DFT results

## MnFe4Co2Pt (I4/mmm)
PBEsol results
elastic constant C$_{11}$: 266.2 GPa
elastic constant C$_{12}$: 188.2 GPa
elastic constant C$_{13}$: 177.6 GPa
elastic constant C$_{33}$: 285.1 GPa
elastic constant C$_{44}$: 139.9 GPa
ν (Hill average): 0.317

## S$_{2}$Sb$_{2}$Se (#71)
HSE06 results
remark: doubtful
calculated minimum direct band gap: 0.339 eV
median energy of optical excitations: 2.184 eV
measured: S2Sb2Se (alloy, Pnma): band gap = 1.42 eV (film, optical transmission)

## H$_{3}$Nb$_{2}$Se$_{6}$Ta (#9)
LDA results
remark: doubtful: it includes the strain energy of another functional's geometry
formation energy per atom: -0.87 eV atom⁻¹

## Ni$_{4}$Rh (#139), -2% (001) biaxial strain
rVV10 results
near-Fermi-level density of states (DOS, window half-width ≈ 0.2 eV): 1.536 states/eV per atom
spin polarization ratio near the Fermi energy: -61.12 %
maximum site-projected spin moment: 0.727 μ_B
m$_{L}$ (most magnetic element): 0.056 μ_B
strain energy per atom: 7.645 meV atom⁻¹
average in-plane stress (tensile positive): -5.550 GPa